First-principles data

Within r2SCAN+DMFT at 600 K with a fixed double counting, Y11Fe12C18 in Pmm2 is found to have a relative change in resistivity for a tenfold reduction in the assumed scattering rate of 21 % and an electronic thermal conductivity κe in the paramagnetic state at 600 K from DMFT of 6.3 W/m·K.

ZnGaNbW2O8 in Cmc2_1 was studied in HSE, where its magnetic moment per atom equals 0.00 Bohr magnetons per atom.

Within r2SCAN+rVV10, HgZnBe2Te4 in P-4m2 is found to have a magnetic moment per atom of 0.00 Bohr magnetons per atom.

Within r²SCAN, Li5Zn2Ni3In5O15 in C2 is found to have a magnetic moment per atom of 0.00 Bohr magnetons per atom.

Cs4Cu6O5 in P31m was studied in r2SCAN+U, where its heat of formation equals -1.03 eV/atom.

Within Boltzmann equation in r2SCAN+rVV10, 3R-WS2 (temperature: 300) is found to have a direction-averaged lattice thermal conductivity κL at room temperature from dispersion-corrected r2SCAN of 132.8 W/m·K, a smallest eigenvalue of the κL tensor at room temperature (r2SCAN-BTE) of 2.67 W/m·K, a r2SCAN Boltzmann-transport lattice thermal conductivity anisotropy (highest/lowest direction) at room temperature of 74.13, a mean fractional phonon linewidth at room temperature from r²SCAN Boltzmann transport calculations of 0.14 % and an off-diagonal share of the lattice thermal conductivity at room temperature from r2SCAN Boltzmann transport of 0.02 %. In the lab, WS2 (P63/mmc) shows a thermal conductivity of 53 W/(m K) (bilayer).

Within r²SCAN, GaS in R3m is found to have a computed energy band gap of 2.15 eV. Experimentally, GaS (3-layer polytype, R3m) has a band gap of 2.53 eV (nanostructure, optical).

Within HSE, AgCuMgGeTe4 in I-4 is found to have a computed min. direct gap of 1.12 eV.

FeGeO3F in Amm2 was studied in r2SCAN+U, where its density equals 5.26 g/cm^3 and its decomposition energy ΔEd (compound minus competing phases) equals 50 meV per atom.

wurtzite CdSe in P6_3mc (carriers: holes) was studied in PBEsol, with HSE06's band energies, where its acoustic-phonon contribution to the hole resistivity, to the nearest 5% equals 5 % and its density of states effective mass m*d of holes from HSE06 bands equals 1.02 m_e.

Within r²SCAN, a (112)-oriented surface of Bi2Ti2O7 in P4_12_12 is found to have a surface energy γ of 0.75 J m-2.

SrCu2SiTe4 in I-42m (temperature: 600, bands: hse06, carriers: electrons, doping: 19) was studied in AMSET without the carriers' screening of phonons (r2SCAN's bands fitted to HSE06's, with spin-orbit coupling), where its μn at 600 K from AMSET equals 40 cm²/Vs, its AMSET-calculated n-type mobility at 600 K along the axis with the second-highest mobility equals 40 cm²/Vs, its relative contribution of polar optical phonons to electron scattering in the pure crystal at 600 K equals 97 %, its Fröhlich scattering rate for electrons in the pristine material at 600 K equals 107.8 per ps, its electron drift mobility μ computed using AMSET at a carrier density of 10¹⁹ cm⁻³ and 600 K equals 36 cm²/Vs and its electron conductivity σn at 600 K (10¹⁹ electrons/cm³, AMSET) equals 58 S/cm.

Within HSE, kesterite-type Ag2ZnGeS4 is found to have a HSE06 maximum zone-center phonon frequency without the non-analytical term correction of 381 cm-1, a HSE06 Raman efficiency of the most intense line between 150 and 450 cm⁻¹ of 1370.6 10⁻⁹ per cm and steradian, a HSE06 Raman efficiency summed over all non-longitudinal modes between 150 and 450 cm⁻¹ of 3018.7 10⁻⁹ per cm and steradian, a Raman area ratio A_peak/A_total (strongest peak within 150–450 cm⁻¹ over full spectrum, HSE06) of 40 % and a position of the strongest Raman peak between 150 and 450 cm⁻¹ (HSE06) of 367 cm-1.

NaInS2 in R-3m was studied in HSE, where its computed energy band gap equals 2.83 eV. Experimentally, NaInS2 (R-3m) has a band gap of 2.3 eV.

Within r²SCAN, Zn4Ga3B3O13 in P-43n is found to have a density of 4.67 g/cm^3 and a cohesive energy per atom of 5.06 eV/atom.

Within HSE, ScTi(BO3)2 in P-1 is found to have a computed energy band gap of 2.96 eV.

Within r2SCAN with the gap of HSE06, with independent particles, ScZrCoNiAs2 in R3m is found to have an Im(ñ) of the film at 365 nm of 2.38 and a film refractive index at 365 nm of 4.09.

Li3AuZnGaAs3 in C222_1 was studied in r²SCAN, where its incompressibility equals 63 GPa.

Within Boltzmann equation in r2SCAN+U, CuMoO4 in P2_1/c (temperature: 300) (remark: without scattering by spins) is found to have a κl,avg (300 K, phonon BTE, r2SCAN+U) of 1.12 W/m·K, a κ_lat along the lowest-conductivity axis (T = 300 K, BTE, r²SCAN+U) of 0.72 W/m·K and a lattice thermal conductivity anisotropy κ_max/κ_min at room temperature (r2SCAN+U, BTE) of 2.53.

LuCuMgTe3 in R3m was studied in r²SCAN, where its magnetic moment per atom equals 0.00 Bohr magnetons per atom.

Within r²SCAN, Zr6ON4H2 in R-3m is found to have a modulus of rigidity of 113 GPa and an elastic modulus (E) of 290 GPa.

NaCuO2 in C2/m (temperature: 300) was studied in Boltzmann equation in PET-MAD, on a structure that the potential relaxed and DFT didn't, where its relative coherence contribution to the lattice thermal conductivity at room temperature (BTE, machine-learned potential) equals 1.50 %, its relative contribution of four-phonon processes to the scattering of heat-carrying modes at room temperature, from the Boltzmann transport equation with a machine-learned potential equals 13.9 %, its mean free path above which phonons carry half of the heat at room temperature (Boltzmann transport, machine-learned potential) equals 25.4 nm, its aa component of the lattice thermal conductivity tensor at room temperature (phonon Boltzmann equation, ML interatomic potential) equals 5.93 W/m·K, its lattice thermal conductivity along the b axis at room temperature from the Boltzmann transport equation with a machine-learning potential equals 35.33 W/m·K and its lattice thermal conductivity κL in the c direction at room temperature from the phonon BTE with a machine learning interatomic potential equals 7.72 W/m·K.

A (01-12)-oriented surface of HfTi4InGaC3 in R3m was studied in r²SCAN, where its surface energy γ equals 1.99 J m-2.

Zn2SnGeN4 in I-42m was studied in r2SCAN+rVV10, where its computed energy band gap equals 0.85 eV.

Ca3PtP2 in Pnma was studied in HSE, where its computed min. direct gap equals 0.46 eV.

Within r²SCAN, D022-TiGa3 in I4/mmm is found to have an incompressibility of 113 GPa.

Within GGA-PBEsol, ReRhSi3 in Pbcn is found to have an incompressibility of 220 GPa.

Within r²SCAN, FeCoGe4 in Cmmm is found to have a modulus of rigidity of 62 GPa and an elastic modulus (E) of 157 GPa.

Within r2SCAN+rVV10, Th2Sn5N2 in I4/mmm is found to have a density of 8.21 g/cm^3, a decomposition energy ΔEd (compound minus competing phases) of 113 meV per atom, a cohesive energy per atom of 5.23 eV/atom and a DOS at EF of 0.43 per eV per atom.

Within phonons alone in r2SCAN, at 300 K, LiAg4 in I4/m is found to have a mean free path of conduction electrons at room temperature with the r2SCAN meta-GGA of 31.5 nm.

Within perturbation theory (r2SCAN), AgAlGeTe4 in I-4 (temperature: 600, bands: hse06, carriers: holes, doping: 19) is found to have an ε∞ (AMSET input) of 10.2.

Within DD-RSH-CAM with spin-orbit coupling, HfGe4S6 in P-1 is found to have a computed energy band gap of 1.93 eV.